DFT results

[DFT-r2SCAN] tetragonal Pb3Ru4Mn (space group I4/mmm), ε_biax = +0.8% in the (001) plane: density of states within about 0.4 eV of the Fermi level = 0.636 states/eV per atom, largest spin moment on one atom = 4.090 μB, energy relative to the unstrained cell = 1.844 meV/atom, mean in-plane stress, positive in tension = 2.204 GPa
[DFT-r2SCAN] monoclinic TaHf3SiGe (space group C2): density of states within about 0.4 eV of the Fermi level = 0.383 states/eV per atom
[DFT-r2SCAN] monoclinic Cu21AuIr2 (space group P2/m): density of states within about 0.4 eV of the Fermi level = 0.438 states/eV per atom
[DFT-r2SCAN] SrLaCu2Ge12 (space group I4/mmm), -1% biaxial strain in the (100) plane: density of states within about 0.4 eV of the Fermi level = 0.370 states/eV per atom, energy relative to the unstrained cell = 1.034 meV/atom, mean in-plane stress, positive in tension = -0.626 GPa
[DFT-r2SCAN] tetragonal V2ZnO4: density of states within about 0.4 eV of the Fermi level = 0.464 states/eV per atom, largest spin moment on one atom = 1.683 μB [lab value: ordered moment = 0.65 μB (for V, 1.8 K, neutron powder diffraction)]
[DFT-r2SCAN] orthorhombic AlPdNiSrSi (space group Pma2): density of states within about 0.4 eV of the Fermi level = 0.582 states/eV per atom
[DFT-PBEsol] orthorhombic MoAsP (space group Pca21), ε_biax = +2% in the (001) plane: density of states within about 0.4 eV of the Fermi level = 0.268 states/eV per atom, energy relative to the unstrained cell = 12.61 meV/atom, mean in-plane stress, positive in tension = 6.352 GPa
[r²SCAN+rVV10] trigonal AlIn5N3P3 (space group P3m1): density of states within about 0.4 eV of the Fermi level = 0.053 states/eV per atom
[rev-vdW-DF2] trigonal Mo3SnSe6Te2 (space group P3m1), at 4.5 GPa: density of states within about 0.4 eV of the Fermi level = 0.573 states/eV per atom
[r²SCAN+D3(BJ)] trigonal Mg4BC (space group P-3m1), P-3m1 atomic arrangement with 0% mixed pairs: density of states within about 0.4 eV of the Fermi level = 0.230 states/eV per atom
[optB86b-vdW] tetragonal CoRbF3 (space group P4/mmm): density of states within about 0.4 eV of the Fermi level = 0.717 states/eV per atom, largest spin moment on one atom = 2.646 μB [lab value: CoRbF3 (phase not stated): ordered moment = 3 μB (for Co, 4.2 K)]
[DFT-r2SCAN] Sr4CuAuAs2 (space group P4/mmm), P4/mmm order with 67% unlike pairs (remark: doubtful): density of states within about 0.4 eV of the Fermi level = 0.282 states/eV per atom
[DFT-r2SCAN] hexagonal SnNb3Te6 (space group P6322): density of states within about 0.4 eV of the Fermi level = 0.469 states/eV per atom
[r²SCAN+SOC] monoclinic InAlCu4S6 (space group Cm), -2% [001] uniaxial strain: density of states within about 0.4 eV of the Fermi level = 0.514 states/eV per atom
[DFT-PBEsol] orthorhombic AgCuNi12Co2 (space group Cmmm): density of states within about 0.4 eV of the Fermi level = 1.382 states/eV per atom, spin polarisation near the Fermi level = -64.26 %, largest spin moment on one atom = 1.740 μB
[HISS] monoclinic Sn3In3Ag4 (space group P2/c): density of states within about 0.4 eV of the Fermi level = 0.322 states/eV per atom
[PBEsol+SOC] cubic AlNiCoTi (space group F-43m): density of states within about 0.4 eV of the Fermi level = 0.835 states/eV per atom, largest orbital moment on one atom, in size = 0.017 μB
[DFT-r2SCAN] In3NAs2 (space group P3m1), at 2 GPa: density of states within about 0.4 eV of the Fermi level = 0.102 states/eV per atom
[WC] orthorhombic Al8Cu3Co (space group C222) (remark: doubtful): density of states within about 0.4 eV of the Fermi level = 0.384 states/eV per atom
[mBEEF] trigonal Pt2V2Se5Te3 (space group P3m1), nonmagnetic calculation: density of states within about 0.4 eV of the Fermi level = 0.589 states/eV per atom
[DFT-r2SCAN] TaMo2O8 (space group C2/m): density of states within about 0.4 eV of the Fermi level = 0.235 states/eV per atom
[DFT-HSE06] rhombohedral Rh3PO7 (space group R3m), at the lattice parameters of Co3PO7: density of states within about 0.4 eV of the Fermi level = 0.199 states/eV per atom
[DFT-r2SCAN] Pd2AuMg (space group P42/mmc), +1.5% uniaxial strain along [110], other dimensions held: density of states within about 0.4 eV of the Fermi level = 0.277 states/eV per atom, energy relative to the unstrained cell = 2.401 meV/atom, uniaxial stress, positive in tension = 3.235 GPa
[SCAN] orthorhombic Cu4CaSbAs (space group Cmmm), at 12 GPa: density of states within about 0.4 eV of the Fermi level = 0.210 states/eV per atom